LAK predicts that sodium selenate (space group Fddd) (+2.4% axial strain along [001] at fixed cross-section) has a calculated band gap of 3.9 eV.
PBEsol predicts that silver(I) carbonate (space group P2_1/m) ([010] axis strained uniaxially by -1.6%) has a calculated band gap of 0.5 eV. In experiments on unstrained Ag2CO3 (monoclinic, P21/m), the band gap is 2.5 eV.
PBEsol gives Zn2TeSe (space group R-3m) a calculated band gap of 0.0 eV. Experimentally, ZnSe0.5Te0.5 (alloy, F-43m) has a band gap of 2.3 eV.
RPBE predicts that BaLaFe2O6 (space group Fm-3m) ((111)-layered antiferromagnetic order) has a calculated band gap of 0.0 eV.
rSCAN predicts that aluminium niobate (space group Cmmm) (+2% biaxial strain in (001), no Poisson relaxation) has a calculated band gap of 1.8 eV.
GW (G0W0 from PBE) gives HgMgS2 (space group P3m1) a calculated band gap of 1.4 eV.
PBE gives Ag2ZrWS6 (space group R3) a calculated band gap of 0.3 eV.
HSE06@PBE gives PbCaZr2O6 (space group P4/mmm) a calculated band gap of 4.3 eV.
HSE06@PBE predicts that InGa2AlSb4 (space group Pmm2) (-2.25% biaxial strain in (100), no Poisson relaxation) has a calculated band gap of 0.9 eV.
r2SCAN predicts that ScPb2TaO6 (space group Pmm2) (+1% uniaxial strain along [001]) has a calculated band gap of 2.9 eV.
PBE+SOC gives cubic strontium fluoride (+1% biaxial strain in (110), no Poisson relaxation) a calculated band gap of 6.9 eV.
r2SCAN predicts that Sc4YN5 (space group R-3m) has a calculated band gap of 0.3 eV.
r2SCAN0 predicts that barium magnesium fluoride (space group R-3m) has a calculated band gap of 8.6 eV. In experiments on BaMgF4 (Cmc21), the optical gap is 9.5 eV (absorption onset from transmission and excitation spectra).
r2SCAN predicts that Gd2EuO3 (space group Imm2) ([100] axis strained uniaxially by +4.5%) has a calculated band gap of 0.0 eV.
PBE0 gives InGa2P3 (space group Imm2) (lattice parameters set to InGa2As3 values) a calculated band gap of 2.3 eV.
PBE gives Re3Mn3In2C2 (space group P-4m2) (-4.5% isotropic strain within the (001) plane) (remark: not the ground state) a calculated band gap of 0.0 eV.
GW (G0W0 from PBE) predicts that 4H-zinc(II) sulfide (space group P6_3mc) has a calculated band gap of 3.1 eV. In experiments on it, the band gap is 3.85 eV (4H).
HSE06 gives tetragonal PbTiO3 (space group P4mm) a calculated band gap of 2.9 eV.
WC gives Ta2Nb3P5 (space group Amm2) a calculated band gap of 0.0 eV.
LDA predicts that Nb4BPTe2 (space group P-3m1) has a calculated band gap of 0.0 eV.
PBEsol gives a nanosheet of niobium dioxide a calculated band gap of 0.0 eV.
MS2 predicts that CuBr (space group P63mc) (on the lattice of CuCl) has a calculated band gap of 1.0 eV. In the lab, unstrained CuBr (zinc blende, F-43m) shows a band gap of 3.05 eV (298 K).
HSE06@PBE gives H2ZrTeO6 (space group R-3) (P = 16 GPa) a calculated band gap of 5.0 eV.
HSE06 predicts that a nanosheet of molybdenum(IV) sulfide has a calculated band gap of 2.2 eV.